First-principles data

[PBE+D3(BJ)] Zn2BiBr (R3m, no. 160): formation energy = -0.10 eV atom⁻¹
[SevenNet-l3i5 (machine-learned potential)] L12 Ni3Fe (Pm-3m, no. 221): mean atomic volume = 11.1 Å³/atom; vs observed: volume 11.14 Å³/atom (diffraction)
[DFT-PBEsol] In2GaAs2Sb (P3m1, no. 156), under +5.4% shear between [1-100] and [0001]: average DOS within approximately ±0.2 eV of the Fermi level = 0.063 states/eV per atom, strain energy per atom = 5.703 meV per atom, shear stress = 1.174 GPa
[RPBE] ScGaAl2O6 (Pm, no. 6): average electron effective mass = 0.42 m_e
[PET-OMat-S+D3(BJ) (machine-learned potential)] Ga3AsSb2 (I-4m2), +3% biaxial strain in the (001) plane: strain energy per atom = 12.15 meV per atom, direction-averaged in-plane stress σip (positive for tension) = 2.299 GPa
[DFT-PBE] Nb2S3Te (P3m1, no. 156) (remark: doubtful: it includes the strain energy of another functional's geometry): formation energy = -0.90 eV atom⁻¹
[MEAM (force field)] Fe2Ni (Fd-3m, no. 227): energy relative to the I4/mmm phase = 313.7 meV per atom
[MACE-MPA-0 (machine-learned potential)] Hf4Zr2CS5 (Cm, no. 8) (remark: doubtful: this method may have relaxed the cell to another structure than the given one; without LO-TO splitting): maximum zone-center phonon frequency (no LO-TO splitting) = 521 cm⁻¹
[DFT (LDA)] HfZrSeS3O2, nanosheet: average electron effective mass = 0.79 m_e
[DFT-PBEsol] HfSe3, nanosheet, in the HfTe3 lattice: VBM depth below vacuum = 5.31 eV
[DFT-r2SCAN] Zr2HfSe6 (P-3m1, no. 164): formation energy = -1.18 eV atom⁻¹
[DFT-PBEsol] Cu6TaNbTe8 (P-42m, no. 111) (remark: without LO-TO splitting): maximum zone-center phonon frequency (no LO-TO splitting) = 264 cm⁻¹